First-principles data

[PBE] hafnium tantalum ruthenium antimonide (HfTaRu2Sb2) (I-42d, no. 122): average volume per atom = 20 Å^3/atom
[r2SCAN] titanium phosphide (Ti8P15) (Pm, no. 6): average volume per atom = 15 Å^3/atom
[PBE] vanadium manganese hydride (VMnH6) (F-43m, no. 216): average volume per atom = 6 Å^3/atom
[r2SCAN+rVV10] thallium copper rhodium bromide (Tl2CuRhBr6) (Fm-3m, no. 225): average volume per atom = 26 Å^3/atom
[r2SCAN+U] nickel cobalt manganese oxide (NiCoMnO4) (Imma, no. 74): average volume per atom = 10 Å^3/atom
[r2SCAN] lead thorium oxide (PbThO3) (P4/nmm, no. 129): average volume per atom = 17 Å^3/atom
[HSEsol] intermetallic CsMgBi (P4/nmm, no. 129): average volume per atom = 37 Å^3/atom
[r2SCAN+U] strontium iron hafnium oxide (Sr4Fe3HfO12) (R-3, no. 148): average volume per atom = 12 Å^3/atom
[r2SCAN] hafnium manganese boride (Hf2MnB2) (P4/mbm, no. 127): average volume per atom = 12 Å^3/atom
[r2SCAN+rVV10] potassium nickel aluminum oxide (KNi2AlO6) (P-31m, no. 162): average volume per atom = 13 Å^3/atom
[r2SCAN+U] chromium(II) fluoride (CrF2) (Cmce, no. 64): average volume per atom = 14 Å^3/atom; vs measured: CrF2 (P21/c): volume 12.96 Å³/atom (diffraction)
[r2SCAN] intermetallic YNiPt2 (Cmcm, no. 63): average volume per atom = 17 Å^3/atom